HSE06@PBE run on orthorhombic Ta2O5 [Pmm2, no. 25] finished: calculated band gap = 3.87 eV [lab value: Ta2O5 (phase not stated): band gap 4.0 eV (approximate)]
PBE run on trigonal MgMnSe2 [P-3m1, no. 164] (remark: not the ground state) finished: calculated band gap = 0.33 eV
r2SCANh run on TlMnF3 [Pm-3m], +1.5% uniaxial strain along [001] finished: calculated band gap = 3.85 eV
GW (G0W0@PBE) run on trigonal WMoS2Se2 [P3m1, no. 156], -4.5% (0001) biaxial strain finished: calculated band gap = 1.29 eV [lab value: WMoS2Se2 (alloy, P63/mmc): optical gap 1.74 eV (nanostructure, UV-Vis absorbance)]
TPSS run on tetragonal TaNbC2 [P4/mmm, no. 123], under uniaxial strain of +0.75% in the [110] direction finished: calculated band gap = 0.00 eV
LDA run on orthorhombic Si3Ge2Sn [Imm2, no. 44], under uniaxial strain of -0.8% in the [100] direction finished: calculated band gap = 0.29 eV
PBE run on monoclinic ScVAlAs [Pm, no. 6], shear strain of +3.38% between the [100] and [010] directions finished: calculated band gap = 0.00 eV
GLLB-SC run on 3C-SiC, +1.5% (001) biaxial strain finished: calculated band gap = 2.17 eV [lab value: unstrained SiC (F-43m): band gap 2.3 eV]
PBE+D3(BJ) run on monoclinic BiSbSTe2 [Cm, no. 8], -1.6% (100) biaxial strain finished: calculated band gap = 0.34 eV
LAK run on trigonal Pb6SeTe5 [P-3m1, no. 164], under uniaxial strain of -1% in the [11-20] direction finished: calculated band gap = 1.09 eV
PBEsol run on cubic NaSnS2 [Fd-3m, no. 227] finished: calculated band gap = 0.00 eV
LAK run on IrNi2Si6 [Immm] finished: calculated band gap = 0.00 eV
HSE06 run on cubic PbHfO3 finished: calculated band gap = 3.53 eV [lab value: PbHfO3 (perovskite, Pbam): band gap 3.4 eV (optical measurement)]
PBEsol run on monoclinic YLuAl2O6 [P2_1/c, no. 14] finished: calculated band gap = 2.82 eV
rev-vdW-DF2 run on monoclinic HfPdSe4 [P2/m, no. 10], -3% (100) biaxial strain finished: calculated band gap = 0.00 eV
PBE+D3(BJ) run on hexagonal GaSb [P6_3mc, no. 186], at the lattice parameters of InSb finished: calculated band gap = 0.00 eV [lab value: unstrained GaSb (F-43m): band gap 0.67 eV (direct)]
PBE0 run on orthorhombic HfZrTi2Se8 [C222, no. 21] finished: calculated band gap = 0.74 eV
HSE06 run on hexagonal WS2 [P6_3/mmc, no. 194] finished: calculated band gap = 1.42 eV [lab value: band gap 1.35 eV (indirect, bulk)]
PBEsol run on GaTe, sheet finished: calculated band gap = 1.51 eV
HSE03 run on tetragonal Ba2TiZrO6 [P4/mmm, no. 123], under 12 GPa finished: calculated band gap = 3.11 eV [lab value: Ba2TiZrO6 (alloy, Pm-3m) at ambient pressure: band gap 3.3 eV (diffuse reflectance)]
HSE06 run on monoclinic Al2SiO5 [C2/c, no. 15] finished: calculated band gap = 8.01 eV [lab value: Al2SiO5 (Pnma): band gap 9.1 eV (single crystal, XPS valence edge plus core-level electron energy loss onset)]
HSEsol run on orthorhombic Ta2S5 [Cmmm, no. 65] finished: calculated band gap = 0.00 eV
HSE06@PBE run on cubic WO3 [Pm-3m, no. 221], -0.8% (111) biaxial strain finished: calculated band gap = 2.17 eV [lab value: unstrained WO3 (P21/c): band gap 2.7 eV (indirect)]
rev-vdW-DF2 run on rhombohedral Cd2SSe [R-3m, no. 166] finished: calculated band gap = 0.00 eV